First-principles data

crystal, symmetry, system, method, remark, result, expt.
Mg2Cd2ZnS5, Cm, "(010) surface plane, 6.0 Å film", PBEsol+D3, doubtful: it includes the strain energy of another functional's geometry, surface energy 0.79 J/m2, -
La2YNi, Pnma, -, hybrid DFT (HSE06), doubtful: it includes the strain energy of another functional's geometry, formation energy -0.17 eV/atom, -
SrCaNI, P63mc, -, DD-RSH-CAM, -, calculated widest gap near the Fermi level 3.545 eV; calculated gap between filled and empty levels 3.545 eV, -
CoPtPdNi, I-4m2, "(100) surface plane, 7.5 Å film", DFT (PBEsol), -, density of states within about 0.2 eV of the Fermi level 1.482 states/eV per atom; spin polarisation near the Fermi level -65.88 %; largest spin moment on one atom 2.097 μB, -
LaPtAuAl2, -, "(100) thin film, about 9 Å thick (on the ordered crystal's own axes)", DFT (PBEsol), -, lattice constant a 4.368 Å; lattice constant b 10.37 Å; mean distance to the nearest neighbour 2.633 Å; height between the outermost atoms 6.864 Å, -
LaSi, Cmcm, -, DFT (PBEsol), -, volume 24.6 Å³/atom, LaSi (Pnma): volume 25.16 Å³/atom (diffraction)
SrSnO3, Imma, "iridium replacing strontium (IrSr), 1 in 8", optB88-vdW, -, net spin moment of the cell 3.026 μB; largest spin moment on one atom 2.328 μB, -
Hf2SnSSe5, Cm, "2D form, 2 layers", rVV10, -, ionization energy 5.96 eV, -
Sc3CrS6, R-3, -, TASK, -, largest spin moment on one atom 2.997 μB, -
ZnCdSi2As4, I-4, -, DFT (LDA), -, formation energy -0.13 eV/atom, -
Ta2Mo, P-3m1, "tungsten replacing tantalum (WTa) (next to 6 Mo and 2 Ta), 1 in 24", hybrid DFT (HSE06), -, density of states within about 0.4 eV of the Fermi level 0.765 states/eV per atom, -
HfNb2MoO6, R3, -, DFT (r2SCAN), -, density of states within about 0.4 eV of the Fermi level 0.555 states/eV per atom, -